| compound | symmetry | method | result | experiment |
|---|---|---|---|---|
| BNiRh | C2/m, #12 | r²SCAN | volume per atom 9.9 Å^3/atom | - |
| Cu<sub>2</sub>MgS<sub>2</sub>Se<sub>2</sub>Si | C2, #5 | r2SCAN shifted to the HSE06 gap | n (λ = 589 nm, E at 17° to c) 2.61; b-axis refractive index at 589 nm 2.61; n(589 nm) at 44° from the a axis 2.72 | - |
| AsBa<sub>2</sub>Cu<sub>2</sub>Sb | P-6m2, #187 | r2SCAN+rVV10 | R at λ = 450 nm 36 %; R at λ = 550 nm 42 %; R at λ = 633 nm 43 %; R at λ = 650 nm 44 % | - |
| LiPSe<sub>4</sub>Zn | I-4, #82 | r2SCAN+rVV10 | shortest P–Se bond length 2.22 angstrom; shortest Zn–Se bond length 2.44 angstrom; shortest Li–Se bond length 2.53 angstrom | - |
| Nb6VSn | Pm-3 | r2SCAN + SOC | μ<sub>orb</sub> of Nb (spins ∥ a) -0.002 Bohr magnetons; μ<sub>orb</sub> of V (spins ∥ a) -0.037 Bohr magnetons | - |
| CrMn<sub>3</sub>Pt<sub>12</sub> | P4/mmm, #123 | r²SCAN | computed SOC-corrected band gap 0.00 eV | - |
| RbCuIrCl6 | C2 | r2SCAN+rVV10 shifted to the HSE06 gap | static refractive index n(0) 1.97; ε<sub>inf</sub> 3.87; refractive index n (λ = 589 nm) 2.69; birefringence in the long-wavelength limit 0.273; optical anisotropy Δn (589 nm) 1.498; photon energy hν at the 1 per micron onset of direct absorption 1.81 eV | - |
| GaS<sub>2</sub>Se<sub>3</sub>Y<sub>6</sub> | C2/m, #12 | r²SCAN | imaginary dielectric function ε<sub>2</sub> (interband only) at 3 eV 5.4; imaginary dielectric function ε<sub>2</sub> (interband only) at 5 eV 5.7 | - |
| indium(II) telluride | P6<sub>3</sub>/mmc, #194 | HSE06 | computed E<sub>gap</sub> 0.00 eV | InTe (tetragonal TlSe-type, I4/mcm): band gap 0.4 eV (77 K, scanning tunnelling spectroscopy) |
| CsGaBP2O8(OH) | P21/c | r2SCAN + SOC | SOC-induced valence-band spin splitting 0.00 meV; VB spin-splitting coefficient α 0.00 eV Å; spin-orbit-induced spin splitting in the conduction band 0.00 meV; coefficient α of the linear-in-k spin splitting in the conduction band 0.00 eV Å | - |
| BaCaOSb<sub>2</sub>Sr<sub>2</sub> | I4mm, #107 | r2SCAN+rVV10 | average electron effective mass 0.26 m_e | - |
| U2AsN2 | P-3m1 | r²SCAN | electronic density of states at the Fermi level N(E<sub>F</sub>) 0.42 per eV per atom | - |